First-principles data

1. MgBeGe2P4 [I-4, #82]: HSE06 theoretical smallest direct gap 2.033 eV, hole mass (harmonic mean over directions) 0.297 m_e
2. Ti6GaSi [Pm-3, #200]: SG4 formation energy -0.44 eV per atom
3. BiSb3STe5 [Pm, #6]: r²SCAN+D3(BJ) shortest distance from Bi to its first shell of neighbours 2.945 Å, longest distance from Bi to its first shell of neighbours 3.140 Å
4. BaCaAs2 [P-6m2]: PBEsol elastic constant C44 28.73 GPa, Poisson's ratio (Hill average) 0.261, longitudinal speed of sound in a polycrystal 4.125 km/s, transverse speed of sound in a polycrystal 2.347 km/s, elastic Debye temperature 248.8 K
5. Cr6Al2GaC3 [C2/m]: r2SCAN (remark: doubtful) formation energy -0.06 eV per atom
6. Zr2VB4 [Immm, #71], -1.2% isotropic strain within the (001) plane: r2SCAN longest distance from B to its first shell of neighbours 1.752 Å, strain normal to the (001) plane 1.104 %
7. MnAu2 [Immm, #71], in the unit cell of MnPt2: OFR2 density of states within about 0.2 eV of the Fermi level 0.360 states/eV per atom, mean Fermi velocity 7.231 10⁵ m/s, spin polarisation near the Fermi level -24.56 %, largest spin moment on one atom 3.773 μB; vs measured: unstrained MnAu2 (tetragonal, I4/mmm): ordered moment 3.04 μB (for Mn, 290 K)
8. CaPd2AgZn2 [P-3m1]: PBEsol elastic constant C33 66.24 GPa, elastic constant C44 25.66 GPa, Poisson's ratio (Hill average) 0.332, longitudinal speed of sound in a polycrystal 3.817 km/s, transverse speed of sound in a polycrystal 1.912 km/s, elastic Debye temperature 245.2 K
9. hexagonal close-packed Ti, uniaxial strain ε = -0.5% along [11-20]: HSE06 density of states within about 0.2 eV of the Fermi level 0.564 states/eV per atom, mean Fermi velocity 4.202 10⁵ m/s, energy relative to the unstrained cell 0.185 meV/atom, uniaxial stress, positive in tension -0.750 GPa
10. RbAgSi2 [P4/mmm, #123]: r²SCAN+D3(BJ) (remark: doubtful) mean electronic relative permittivity 4.742, long-wavelength refractive index (mean over directions) 2.178
11. Ba2ZnSeO6 [Fm-3m, #225]: RPA@r²SCAN (remark: doubtful: it includes the strain energy of another functional's geometry) formation energy -2.00 eV per atom
12. La2Ru4Si3GeN2 [Amm2]: PBEsol theoretical band gap 0.00 eV
13. Ca3PBr3 [Pm-3m]: PET-OMAD-S (machine-learned potential) shear modulus (Hill average) 26.74 GPa, Young's modulus (Hill average) 65.82 GPa, elastic constant C11 95.49 GPa, elastic constant C12 13.33 GPa, elastic constant C44 19.93 GPa, Poisson's ratio (Hill average) 0.231
14. Ba2LiAuAs2 [P-6m2]: SevenNet-0 (machine-learned potential) lowest optical phonon at the zone centre (negative if imaginary) 53.00 cm⁻¹
15. Ti2N2O [I4/mmm, #139], in the unit cell of Zr2N2O: r2SCAN lowest optical phonon at the zone centre (negative if imaginary) -200.0 cm⁻¹, mean electronic relative permittivity 8.384, long-wavelength refractive index (mean over directions) 2.895
16. MnCdSe2 [R-3m, #166], in the unit cell of MnHgSe2: r2SCAN (remark: without LO-TO splitting) highest zone-center phonon 291 cm⁻¹
17. HgGeS [P3m1, #156]: SCAN (remark: doubtful: it includes the strain energy of another functional's geometry) formation energy -0.15 eV per atom
18. YZrSb [P4/nmm]: PBEsol volume 24.6 Å³ per atom
19. KAgPtF6 [P312, #149]: r²SCAN-L volume 17.3 Å³ per atom
20. ScGaAl2N4 [Pmm2, #25], +1.5% isotropic strain within the (001) plane: PBEsol theoretical smallest direct gap 2.675 eV
21. KLiHgSe2 [I-4m2, #119]: PBEsol (remark: doubtful) static dielectric constant 16.8
22. Sc2Te [I4/mmm, #139]: PET-OMat-S (machine-learned potential) lowest optical phonon at the zone centre (negative if imaginary) 82.20 cm⁻¹
23. CsRbHgGeSe4 [I-4]: PBEsol theoretical band gap 1.06 eV
24. BeZn2SSe2 [Imm2, #44]: r2SCAN hole mass (harmonic mean over directions) 0.375 m_e
25. 3R-MoSe2 [R3m, #160], uniaxial strain ε = +1.5% along [1-100]: rVV10 (remark: without LO-TO splitting) highest zone-center phonon 325 cm⁻¹; vs measured: MoSe2 (bilayer, P63/mmc): highest zone-centre phonon 354 cm⁻¹ (few layers, 2 layers, 4 K, near-resonant Raman)
26. LaScNi2Sn2 [P-3m1, #164]: r2SCAN lowest optical phonon at the zone centre (negative if imaginary) 90.14 cm⁻¹
27. RbPN2 [Fd-3m, #227]: MN12-SX theoretical smallest direct gap 4.580 eV
28. Pd, +1.5% isotropic strain within the (111) plane: MEAM (force field) volume 14.9 Å³ per atom; vs measured: unstrained Pd (Fm-3m): volume 14.71 Å³/atom (diffraction)
29. Ge3N2O3 [Cmcm, #63]: r2SCAN elastic Debye temperature 582.4 K
30. Mo4Ir3Rh [I4/mmm, #139]: HSE06 theoretical band gap 0.00 eV
31. ZnTiIrGa [F-43m]: HSE06 density 10.85 g/cm³, mean distance to the nearest neighbour 2.652 Å, lattice constant a 6.123 Å, mean distance from the Zn site to its 8 nearest neighbours 2.652 Å
32. TaSe2 [R-3m, #166], +2.25% [1-100]/[11-20] shear strain: HSE06+D3(BJ) theoretical band gap 0.00 eV; vs measured: unstrained TaSe2 (P63/mmc): band gap 0 eV (a metal, no gap)